Simulation summary

When a two-dimensional (2D) nanosheet of Bi2Te3 (bilayer, parallel stacking, Te over Bi) is calculated with DFT (LDA), the electron affinity is 4.59 eV.

We ran DFT-PBE on Zn2STe (space group P-4m2) and found that its calculated band gap is 1.02 eV. As measured, ZnS0.5Te0.5 (alloy) has a band gap of 2.36 eV.

When Cu (space group Fm-3m) is calculated with DFT-PBE, the density of states within about 0.4 eV of the Fermi level is 0.304 states/eV per atom, the Drude plasma energy (mean over directions) is 8.919 eV and the resistivity times mean free path, ρλ (mean over directions) is 6.774 10⁻¹⁶ Ω m². When it is measured, the plasma energy is 9.3 eV (bulk, Drude parameter).

When cubic O3SrTi is calculated with DFT (LDA), the volume is 11.5 Å³/atom. Measurements on O3SrTi (Pm-3m) find a volume of 11.91 Å³/atom (diffraction).

We ran DFT (r2SCAN) on ordered Al0.5Ga0.5N (space group No. 115) ((3,3) superlattice) and found that its volume is 10.9 Å³/atom.

We ran hybrid DFT (HSE06) on a two-dimensional (2D) nanosheet of Br2Fe and found that its largest spin moment on one atom is 3.632 μB.

When a sheet of SnS2 is calculated with DFT (r2SCAN) (remark: doubtful: it includes the strain energy of another functional's geometry), the formation energy is -0.48 eV/atom.

When BCHf2NZr (space group No. 6) ((1,1) superlattice) is calculated with PET-OMat-S (machine-learned potential), the volume is 12.9 Å³/atom.

We ran MACE-MPA-0 (machine-learned potential) on a sheet of CoI2 (remark: doubtful: it includes the strain energy of another functional's geometry) and found that its formation energy is -0.16 eV/atom.

We ran DFT-PBEsol on GaInO3 (space group No. 161) and found that its lattice constant a is 5.267 Å, its lattice constant c is 13.81 Å, its density is 6.982 g/cm³, its mean distance to the nearest neighbour is 1.980 Å and its mean distance from In to its 6 nearest neighbours is 2.184 Å.

When ordered Ga0.75Al0.25Sb (space group No. 38) is calculated with DFT-PBEsol, the volume is 28.7 Å³/atom.

We ran DFT-PBEsol on CoFe2Mn2Ni (space group No. 99) ((1,1) superlattice) (remark: doubtful) and found that its density of states within about 0.4 eV of the Fermi level is 1.286 states/eV per atom and its largest spin moment on one atom is 2.782 μB.

We ran DFT (r2SCAN) on NiPdSe2Te2 (space group No. 10) ((1,1) superlattice) and found that its density of states within about 0.4 eV of the Fermi level is 0.446 states/eV per atom.

We ran DFT-PBEsol on TiCrCo2Sb2 (space group R3m) and found that its lattice constant a is 4.092 Å, its lattice constant c is 20.00 Å, its density is 7.925 g/cm³, its mean distance to the nearest neighbour is 2.477 Å and its mean distance from Co to its 8 nearest neighbours is 2.504 Å.

When ordered In0.5Ga0.5Sb (space group No. 156) is calculated with DFT-PBEsol, the lattice constant a is 4.453 Å, the lattice constant c is 7.349 Å, the density is 5.632 g/cm³, the mean distance to the nearest neighbour is 2.697 Å and the mean distance from In to its 4 nearest neighbours is 2.788 Å.

When A15 GaNb3 (space group No. 223) is calculated with DFT-PBEsol, the density of states within about 0.4 eV of the Fermi level is 1.313 states/eV per atom.